Computed values

Q: What does r²SCAN give for Y3P2Se(10-10) (#164) (outermost layer Y (out of YP), subsurface P (out of YP) and YSe)?
A: The E_vac − EF is 2.9 eV.

Experiment gives BaIn2O4 (P21/c) a volume of 14.68 Å³/atom (diffraction).
Q: What does r²SCAN give for BaIn2O4 (#14)?
A: The volume per atom is 15 Å³ per atom.

Task: estimate the r²SCAN result for CaNi2O3(O2) (#59).
Answer: minimum O–O interatomic distance 1.47 Å, first-neighbor distance r(Ni–O) 1.80 Å and first-neighbor distance r(Ca–O) 2.29 Å

Q: What does r2SCAN with HSE06 band edges give for an O-on-N antisite defect (ON) in Sr2O(CN2) (#166) (in the growth limit that most favours this defect)?
A: The formation energy (EF = Eg/2) is 1.55 eV.

Task: estimate the HSE06 result for Se vacancy in CsAs2Se3 (Pnma) (site 8d at 0.12 0.51 0.34) (remark: further charges may be stable).
Answer: (2+/+) charge transition level above the VBM 0.68 eV, (2+/+) charge transition level below the CBM 1.40 eV, (+/0) charge transition level above the VBM 0.92 eV, (+/0) charge transition level below the CBM 1.16 eV, (0/2−) charge transition level above the VBM 1.77 eV and (0/2−) charge transition level below the CBM 0.31 eV

Task: estimate the PBE0 result for a vacancy–F defect pair (VO–FO) in bromellite (beryllium oxide).
Answer: E_bind for (F_O–Vac_O)^{3+} from F_O^{+} + Vac_O^{2+} (energy released on pairing) -1.11 eV, E_bind for (F_O–Vac_O)^{+} from F_O^{+} + Vac_O^{0} (energy released on pairing) 0.06 eV, E_bind for (F_O–Vac_O)^{0} from F_O^{0} + Vac_O^{0} (energy released on pairing) 1.17 eV and E_bind for (F_O–Vac_O)^{-} from F_O^{-} + Vac_O^{0} (energy released on pairing) 1.23 eV

Task: estimate the r²SCAN result for a vacancy–Sn defect pair (VGe–SnGe) in germanium.
Answer: E_bind for (Sn_Ge–Vac_Ge)^{2-} from Sn_Ge^{0} + Vac_Ge^{2-} (energy released on pairing) 0.89 eV

Q: What does HSE06 give for MgRh2SnO6(10-11) (#146) (outermost layer half a layer of O, subsurface Rh, O, O and Sn, from the bulk band edges)?
A: The VBM depth below vacuum is 6.7 eV.

Q: What does DD-RSH-CAM give for a Se interstitial (Se_i) in thorium oxyselenide (#129) (remark: further charges may be stable)?
A: The (2+/0) charge transition level above the VBM is 0.44 eV and the (2+/0) charge transition level below the CBM is 1.33 eV.

Task: estimate the r2SCAN with HSE06 band edges result for a substitutional Zr impurity at the Sc site (ZrSc) in Sc2SeS2 (#71).
Answer: (+/0) charge transition level above the VBM 1.88 eV, (+/0) charge transition level below the CBM 0.24 eV, (0/−) charge transition level above the VBM 2.12 eV and (0/−) charge transition level below the CBM 0.01 eV

Task: estimate the r²SCAN result for SrZn(CO3)2(10-14) (#148) (outermost layer O, subsurface O and C).
Answer: specific surface energy 0.4 J m-2

Task: estimate the r²SCAN result for Y as a dilute alloying solute in C54 titanium digermanide (remark: it replaces Ti).
Answer: enthalpy of solution at saturation 1.53 eV and volume difference relative to the pure host 16.0 Å³ per solute atom

Task: estimate the r2SCAN with HSE06 band edges result for a Hg-on-Zn antisite defect (HgZn) in HgZnS2 (#31) (in the growth limit that most favours this defect).
Answer: formation energy (EF = Eg/2) 0.09 eV

Q: What does r²SCAN give for Chevrel-phase KMo6S8(01-12) (outermost layer half a layer of S, subsurface Mo)?
A: The specific surface energy is 0.4 J m-2.

Task: estimate the r2SCAN+rVV10 with HSE06 band edges result for a vacant Zn site (VZn) in Ba2ZnSb2 (#72).
Answer: (0/−) charge transition level above the VBM 0.02 eV, (0/−) charge transition level below the CBM 0.78 eV, (−/2−) charge transition level above the VBM 0.07 eV and (−/2−) charge transition level below the CBM 0.72 eV

Task: estimate the r²SCAN result for a randomly mixed alloy of LaYBiO2 (#139).
Answer: average lanthanum–oxygen nearest-neighbour (NN) separation 2.37 Å and average yttrium–oxygen nearest-neighbour (NN) separation 2.23 Å